Calculations on a sheet of WSSe (R3m) (2 layers) with r2SCAN+rVV10 (remark: doubtful) yield a VBM depth below vacuum of 4.57 eV.

Calculations on the (010) surface of KNO3 phase IV (Pnma) (10.6 Å film) with PBE+D3(BJ) yield a VBM depth below vacuum of 6.06 eV.

With r2SCAN, we obtain for α-PbF2(010) surface (slab thickness = 7.7 Å) a VBM depth below vacuum of 6.91 eV.

Calculations on TiO2-B(110) surface (slab thickness = 7.1 Å) with RPBE yield a VBM depth below vacuum of 7.10 eV. When TiO2 (P42/mnm) is measured, the ionisation energy is 8 eV ((110) face).

Calculations on a (10-10)-oriented surface of gallium nitride (GaN) (slab thickness = 8.3 Å) with r2SCAN yield a VBM depth below vacuum of 5.88 eV. Measurements on GaN (P63mc) find an ionisation energy of 7.5 eV (p-type; sum of electron affinity and band gap).

With LDA, we obtain for the (11-20) surface of InGaMgO4 (R3m) (8.3 Å film) a VBM depth below vacuum of 6.30 eV.

Calculations on a two-dimensional structure of 3R-WS2 (2-layer stack) with r2SCAN (remark: doubtful) yield a VBM depth below vacuum of 5.38 eV. Experiment gives WS2 (R3m) an ionisation energy of 5.74 eV (film, 1 layer).

Calculations on a (100)-oriented surface of strontium palladium oxide (Sr2PdO3) (Immm) (slab thickness = 3.6 Å) with r2SCAN yield a VBM depth below vacuum of 1.67 eV.

Calculations on ordered Hg0.2Mg0.8Te(100) surface (I-4) (slab thickness = 15.3 Å) with r2SCAN yield a VBM depth below vacuum of 5.81 eV.

Calculations on the (110) surface of rutile GeO2 (P42/mnm) (15.9 Å film) with r2SCAN yield a VBM depth below vacuum of 8.18 eV.

With WC, we obtain for ordered Sc0.5Al0.5N(11-20) surface (R-3m) (slab thickness = 7.6 Å) a VBM depth below vacuum of 3.50 eV.

With MS2, we obtain for ordered PbS0.5Se0.5(110) surface (P4/mmm) (slab thickness = 6.0 Å) a VBM depth below vacuum of 4.53 eV.

With r2SCANh, we obtain for the (100) surface of monoclinic InGaO3 (C2/m) (6.4 Å film) a VBM depth below vacuum of 7.65 eV.

Calculations on γ-AlH3(010) surface (slab thickness = 3.7 Å) with r2SCAN yield a VBM depth below vacuum of 6.55 eV.

With PBE+D3(BJ), we obtain for GaBP2(11-20) surface (P3m1) (slab thickness = 8.8 Å) a VBM depth below vacuum of 4.98 eV.

With PBEsol+D3(BJ), we obtain for 3C-AlN(110) surface (slab thickness = 9.3 Å) a VBM depth below vacuum of 5.74 eV. Experiment gives AlN (P63mc) an ionisation energy of 9.5 eV (air-exposed epitaxial film, unchanged after sputter and anneal, synchrotron ARUPS).

With HSE06@PBE, we obtain for a (110)-oriented surface of aluminum arsenide (AlAs) (slab thickness = 16.2 Å) a VBM depth below vacuum of 5.73 eV. In the lab, AlAs (F-43m) shows an ionisation energy of 6 eV.

Calculations on the (110) surface of Si2N2O (Cmc21) (9.4 Å film) with PBE+D4 yield a VBM depth below vacuum of 6.68 eV.

Calculations on a two-dimensional structure of ordered GeS0.5Se0.5 (Pmc21) (3-layer stack) with PBEsol (remark: doubtful) yield a VBM depth below vacuum of 4.49 eV. Measurements on GeS0.5Se0.5 (alloy, Pnma) find an ionisation energy of 5.6 eV (XPS).

Calculations on ordered Cd0.5Zn0.5O(11-20) surface (R3m) (slab thickness = 3.4 Å) with PBE yield a VBM depth below vacuum of 5.54 eV.

With PBE, we obtain for the (11-20) surface of wurtzite InN (P63mc) (5.4 Å film) a VBM depth below vacuum of 5.18 eV.

Calculations on CdHg2SeTe2(11-20) surface (P3m1) (slab thickness = 4.6 Å) with r2SCAN+rVV10 yield a VBM depth below vacuum of 5.44 eV.

With TPSS, we obtain for ordered InTe0.5S0.5(110) surface (Pmn21) (slab thickness = 7.8 Å) a VBM depth below vacuum of 5.43 eV.

With PBEsol, we obtain for ordered In0.5Ga0.5N(11-20) surface (P3m1) (slab thickness = 8.4 Å) a VBM depth below vacuum of 5.45 eV.